When Zn<sub>2</sub>TiSe<sub>4</sub> (I-42m, #121) is calculated with HSE06+D3, the theoretical band gap is 2.66 eV. We ran DFT-r2SCAN on Cs<sub>2</sub>RhH<sub>5</sub> (Fmm2, #42) and found that its net moment is 0.00 μB/atom. When Lu<sub>13</sub>Pd<sub>6</sub> (Im-3, #204) is calculated with DFT-r2SCAN, the energy of formation is -0.50 eV/atom. When NaMgBO3 (C2/c) is calculated with DFT-PBE, the net moment is 0.00 μB/atom. We ran DFT-r2SCAN on Cs<sub>2</sub>ZnSiTe<sub>4</sub> (C2, #5) and found that its net moment is 0.00 μB/atom. We ran derived from the RPA on formation and cohesion (on PBEsol's orbitals) on FeB-type YNi and found that its heat of formation per weight by the RPA is 0.489 kJ/g. We ran DFT-PBE on Sc<sub>3</sub>Co<sub>4</sub>Al (I4/mmm, #139) and found that its energy of formation is -0.40 eV/atom. We ran r²SCAN+U on Ra<sub>5</sub>Mn<sub>2</sub>O<sub>9</sub> (Imm2, #44) and found that its net moment is 0.00 μB/atom. We ran DFT-r2SCAN on CaLaAl<sub>2</sub> (Ama2, #40) and found that its density is 3.69 g/cm³, its energy above competing phases is 61 meV/atom, its cohesive energy is 3.64 eV/atom and its states at Fermi level is 0.74 per eV per atom. We ran r²SCAN+rVV10 on RbCuCl<sub>3</sub> (Pbcn, #60) and found that its volume is 24.6 Å³/atom. In the lab, it shows a volume of 25.63 Å³/atom (diffraction). We ran DFT-HSE06 on BaPb2Cl6 (P-6) and found that its theoretical least direct gap is 4.68 eV. We ran DFT-r2SCAN on ferroelectric SnPS<sub>3</sub> and found that its theoretical band gap is 2.38 eV. We ran DFT-HSE06 on orthorhombic LaYO<sub>3</sub> and found that its theoretical least direct gap is 6.36 eV, its density is 6.04 g/cm³ and its energy above competing phases is 31 meV/atom. We ran DFT-r2SCAN on LiGd2MoO6 (P-1) and found that its density is 6.77 g/cm³, its energy above competing phases is 27 meV/atom and its cohesive energy is 6.23 eV/atom. We ran r²SCAN+rVV10 on PtI<sub>2</sub> (P4<sub>1</sub>2<sub>1</sub>2, #92) and found that its energy of formation is -0.09 eV/atom. When PtI2 (phase not stated) is measured, the formation enthalpy is -17.15 kJ/mol (298 K). When VRu<sub>2</sub>Rh (Cmcm, #63) is calculated with DFT-r2SCAN, the largest atomic moment is 0.55 μB, the magnetisation is 0.08 T, the size of the spin polarisation at Fermi level is 1 % and the lead of parallel spins over the best other order is 7 meV per magnetic atom. When LiVF<sub>3</sub> (P-31c, #163) is calculated with r²SCAN+rVV10, the volume is 10.5 Å³/atom. When ZrFe2SiB (Cmcm) is calculated with DFT-r2SCAN, the density is 6.23 g/cm³, the energy above competing phases is 201 meV/atom, the cohesive energy is 5.59 eV/atom and the states at Fermi level is 0.39 per eV per atom. When NaBiMgIrO<sub>6</sub> (R3, #146) is calculated with DFT-r2SCAN, the volume is 11.9 Å³/atom. When RbZn4SbAs2 (P4mm) is calculated with DFT-r2SCAN, the net moment is 0.00 μB/atom. We ran DFT-r2SCAN on TlCu<sub>2</sub>VO<sub>4</sub> (P4<sub>2</sub>/m, #84) and found that its theoretical least direct gap is 1.43 eV. When HgTaI<sub>2</sub>Br<sub>5</sub> (P1, #1) is calculated with DFT-HSE06, the theoretical band gap is 2.61 eV. When UReB3 (P63/mmc) is calculated with DFT-r2SCAN (remark: the magnetic order is undecided), the net moment is 0.00 μB/atom. When LaAgAl<sub>2</sub> (Cmcm, #63) is calculated with DFT-r2SCAN, the volume is 23.1 Å³/atom.